Tb2Fe14Ga3C2 (C2/m) was studied in r2SCAN (remark: 4f moments left out), where its magnetic moment per atom equals 1.6 μB/atom.
Within r2SCAN+U, CaCu₂V₂O₈ (P1̄) (remark: the magnetic order is undecided) is found to have a magnetic moment per atom of 0.0 μB/atom.
Ca₂Pt₃Si₅ (Ibam) was studied in r2SCAN, where its magnetic moment per atom equals 0.0 μB/atom.
TaMo₄ (I4/m) was studied in r2SCAN, where its magnetic moment per atom equals 0.0 μB/atom.
tetragonal NaTaO3 (P4/mbm) was studied in HSE06, where its magnetic moment per atom equals 0.0 μB/atom.
Within r2SCAN, Sc₆Ni₂In (Immm) is found to have a magnetic moment per atom of 0.0 μB/atom.
Within r2SCAN, Sc2Cu3Si (P63/mmc) is found to have a magnetic moment per atom of 0.0 μB/atom.
Within r2SCAN+rVV10, bismuth tantalate (I4₁/amd) is found to have a magnetic moment per atom of 0.0 μB/atom.
MgRh₆GeAs₃ (P6̄m2) was studied in r2SCAN+rVV10, where its magnetic moment per atom equals 0.0 μB/atom.
Within r2SCAN+rVV10, HgZn3Te4 (I-42m) is found to have a magnetic moment per atom of 0.0 μB/atom.
Within r2SCAN, double perovskite Ba₂ScSbO₆ is found to have a magnetic moment per atom of 0.0 μB/atom.
silicon monotelluride (R3m) was studied in r2SCAN+rVV10, where its magnetic moment per atom equals 0.0 μB/atom.
Bi₄In₂S₉ (P3̄c1) was studied in HSE06+D3, where its magnetic moment per atom equals 0.0 μB/atom.
DyNiIn (P6̄2m) was studied in r2SCAN (remark: 4f moments left out), where its magnetic moment per atom equals 0.0 μB/atom.
Within r2SCAN+rVV10, SrAs2S4 (P1) is found to have a magnetic moment per atom of 0.0 μB/atom.
Ti₄As₃ (I4̄3d) was studied in optB86b-vdW, where its magnetic moment per atom equals 0.0 μB/atom.
Within r2SCAN, Ti₃Ni₄Zn (R3̄m) (remark: the magnetic order is undecided) is found to have a magnetic moment per atom of 0.0 μB/atom.
Within OFR2, B2 FeCo (Pm3̄m) is found to have a magnetic moment per atom of 2.3 μB/atom. Experimentally, it has a net moment of 2.42 μB/atom (at room temperature, by vibrating sample magnetometry, on an annealed powder).
Y₄Ga₃Ge (Pmm2) was studied in r2SCAN (remark: the magnetic order is undecided), where its magnetic moment per atom equals 0.2 μB/atom.
Na₂Zr(OH)₆ (R3) was studied in r2SCAN+rVV10, where its magnetic moment per atom equals 0.0 μB/atom.
ReAlGe (I4mm) was studied in r2SCAN, where its magnetic moment per atom equals 0.0 μB/atom.
V₂B₃ (Cmcm) was studied in r2SCAN, where its magnetic moment per atom equals 0.0 μB/atom.
Within r2SCAN+U, CeFe3(BO3)4 (R32) is found to have a magnetic moment per atom of 0.0 μB/atom.
CaYO₂(O₂) (Cm) was studied in r2SCAN, where its magnetic moment per atom equals 0.0 μB/atom.